First-principles data

## tetragonal BiCuOTe (P4/nmm), uniaxial [001] strain of -1.5%
PET-OMAD-S (machine-learned potential) results
E(ε) − E(0): 0.779 meV per atom
uniaxial stress σ (positive in tension): -0.863 GPa

## Ni (Fm-3m), -1.5% biaxial strain in the (001) plane
MEAM (force field) results
E(ε) − E(0): 3.907 meV per atom
average in-plane stress (σ<sub>xx</sub> + σ<sub>yy</sub>)/2 (tensile > 0): -3.944 GPa

## B2 W<sub>0.5</sub>Mo<sub>0.5</sub>
RPBE results
formation enthalpy: -0.01 eV atom⁻¹

## orthorhombic Ba<sub>2</sub>OCl<sub>2</sub> (Cmmm)
LDA results
average volume per atom: 25.8 Å^3/atom

## CuSbF2Br2 (Pmn21)
PBE+D3(BJ) results
D<sub>calc</sub>: 5.298 g/cc
average distance from each atom to its closest neighbor: 2.227 Å
cell parameter a: 3.849 Å
b-axis lattice constant: 6.647 Å
c-axis lattice parameter: 9.385 Å
average distance from the Br site to its first coordination shell: 2.430 Å

## hexagonal SiO<sub>2</sub> (silicon(IV) oxide) (P6<sub>3</sub>22), ε<sub>biax</sub> = +2.4% in the (0001) plane, all other strains zero
PBEsol results
E(ε) − E(0): 3.077 meV per atom
average in-plane stress (σ<sub>xx</sub> + σ<sub>yy</sub>)/2 (tensile > 0): 1.356 GPa

## TaNb3O8 (C2/m)
MACE-MPA-0 (machine-learned potential) results
shear modulus (VRH average): 71.82 GPa
Young's modulus (Voigt–Reuss–Hill average): 195.1 GPa
Voigt-Reuss-Hill Poisson ratio ν<sub>VRH</sub>: 0.358
polycrystalline longitudinal elastic wave velocity v<sub>l</sub>: 6.979 km s⁻¹
transverse elastic wave velocity in the polycrystal: 3.280 km s⁻¹
Debye temperature from elastic constants: 477.7 K

## rhombohedral MnCdO<sub>2</sub> (R3m), keeping the CdZnO<sub>2</sub> lattice
PBE results
average DOS within approximately ±0.2 eV of the Fermi level: 0.177 states/eV per atom
avg. Fermi velocity v<sub>F</sub>: 2.501 10⁵ m/s
spin polarisation in the vicinity of the Fermi level: 63.95 %
maximum atom-resolved spin moment: 4.269 Bohr magnetons

## monoclinic ZnAuP<sub>3</sub> (C2/m), uniaxial [100] strain of -1.5%
SevenNet-0 (machine-learned potential) results
average volume per atom: 18.9 Å^3/atom

## monoclinic Sn<sub>3</sub>CuAu<sub>2</sub> (C2/m), (100) in-plane biaxial strain of -2.4%
BLYP results
average volume per atom: 24.0 Å^3/atom

## trigonal ordered Ga<sub>0.5</sub>Al<sub>0.5</sub>As (P3m1)
SevenNet-0+D3(BJ) (machine-learned potential) results
remark: without LO-TO splitting
highest phonon wavenumber at q = 0 (without LO–TO splitting): 304 cm^-1

## InGaAlN3 (Cm), +2% uniaxial strain along [100]
PBE results
E(ε) − E(0): 3.345 meV per atom
uniaxial stress σ (positive in tension): 4.310 GPa

## cubic TlF (thallium monofluoride) (Fm-3m)
PBEsol results
average volume per atom: 21.0 Å^3/atom
expt.: TlF (Pma2): volume 20.52 Å³/atom (diffraction)

## monoclinic Zn<sub>7</sub>HgSeTe<sub>7</sub> (Pm), uniaxial [001] strain of -1%
PET-OMat-S (machine-learned potential) results
E(ε) − E(0): 0.729 meV per atom
uniaxial stress σ (positive in tension): -0.786 GPa

## orthorhombic CSi<sub>3</sub>O<sub>8</sub> (Fmm2)
r²SCAN results
average volume per atom: 15.4 Å^3/atom

## tetragonal RuTiSr<sub>2</sub>O<sub>6</sub> (I4/m)
PBEsol results
remark: doubtful
formation enthalpy: -2.61 eV atom⁻¹